DFT results

wurtzite InP, (10-10) surface plane, 3.6 Å slab by HSE06@PBE => theoretical smallest direct gap 2.354 eV; vs expt.: InP (P63mc): band gap 1.42 eV (nanostructure, 300 K, photoluminescence)
PbTe, (001) film, about 10 Å thick by revPBE => theoretical smallest direct gap 0.834 eV
RbNaF2 in P4/mmm, (110) surface plane, 13.2 Å slab by HSE06@PBE => theoretical smallest direct gap 6.453 eV
scheelite-type AgReO4, (001) surface plane, 11.3 Å slab by GGA-PBEsol => theoretical smallest direct gap 2.090 eV
B4 MgO, (11-20) surface plane, 8.3 Å slab by LDA => theoretical smallest direct gap 2.782 eV; vs expt.: bulk MgO (rock salt, Fm-3m): band gap 7.83 eV
BeCd4Se2Te3 in Cm, (010) surface plane, 8.7 Å slab by GGA-PBEsol => theoretical smallest direct gap 1.608 eV
Ga5PAs4 in R3m, (11-20) surface plane, 6.0 Å slab by revTPSS => theoretical smallest direct gap 0.527 eV; vs expt.: bulk Ga5PAs4 (alloy, F-43m): band gap 1.62 eV (300 K)
In3As2Sb in P3m1, (11-20) surface plane, 8.8 Å slab by HSE03 => theoretical smallest direct gap 1.233 eV
Ga3As2Bi in I-4m2, (100) surface plane, 4.2 Å slab by GGA-PBE => theoretical smallest direct gap 0.572 eV
SnSi5 in P3m1, (11-20) surface, 6.0 Å film, hydrogen-capped by PW91 => theoretical smallest direct gap 1.493 eV
cubic AlAs, (110) surface plane, 16.2 Å slab by r²SCAN+rVV10 => theoretical smallest direct gap 1.909 eV; vs expt.: bulk AlAs (zincblende, F-43m): smallest direct gap 3.14 eV (300 K, transmission)
c-BN by PBE0@PBE => theoretical smallest direct gap 11.28 eV; vs expt.: BN (hexagonal (layered), P63/mmc): smallest direct gap 6.42 eV (film, 300 K, photocurrent excitation spectroscopy)
hexagonal La2O3 in P-3m1, (0001) surface, 6.2 Å film by PBE0@PBE => theoretical smallest direct gap 6.205 eV; vs expt.: La2O3 (C-form, Ia-3): optical gap 5.6 eV (film, onset of strong absorption, UV absorption edge)
BiPTa2O4S4 in Cm, sheet, 2 layers by HSE06 => theoretical smallest direct gap 2.984 eV
MoWS4 in Cm, sheet, 3 layers by LDA => theoretical smallest direct gap 1.543 eV; vs expt.: bulk Mo0.5W0.5S2 (alloy, P63/mmc): smallest direct gap 1.86 eV (300 K, A exciton transition energy, exciton binding not added)
AlN, (11-20)-oriented slab, roughly 11 angstroms thick by HSE06@PBE => theoretical smallest direct gap 4.204 eV
B2NP in R3m, (11-20) surface plane, 5.8 Å slab by rSCAN => theoretical smallest direct gap 1.460 eV
SnPtS4 in P2/m by WC => theoretical smallest direct gap 0.967 eV
2H-GaAs, (11-20) surface plane, 4.0 Å slab by HSE06@PBE => theoretical smallest direct gap 2.412 eV; vs expt.: bulk GaAs (F-43m): band gap 1.43 eV (bulk)
Rb3BrI2 in P4/mmm, (110) surface, 6.0 Å film by HSE06@PBE => theoretical smallest direct gap 4.334 eV
TiSiC2 in R3m by WC => theoretical smallest direct gap 1.345 eV
β-SiC, (110) surface plane, H-capped slab of thickness 10.8 Å by WC => theoretical smallest direct gap 1.828 eV; vs expt.: bulk SiC (3C, F-43m): smallest direct gap 6.0 eV (298 K)
tetragonal BaO2 in I4/mmm, (001) surface, 10.4 Å film by HSE06@PBE => theoretical smallest direct gap 4.121 eV
2H-GaSb by HSE06 => theoretical smallest direct gap 0.744 eV; vs expt.: GaSb (P63mc): band gap 0.84 eV (nanostructure, monochromated valence EELS onset)